First-principles data

* monoclinic TiOF2 (space group C2/m): r2SCAN calculated band gap 3.97 eV [experiment: TiOF2 (cubic, Pm-3m): band gap = 2.97 eV (powder, UV-Vis diffuse reflectance)]
* tetragonal ZnP2 (space group I4_122): r2SCAN+rVV10 net moment 0.00 μB per atom
* MgTiIr2 (space group Fm-3m): LDA density 13.50 g/cm³, states at Fermi level 0.02 per eV per atom
* trigonal CuGeI2 (space group P-3m1): HSE06 calculated least direct gap 0.17 eV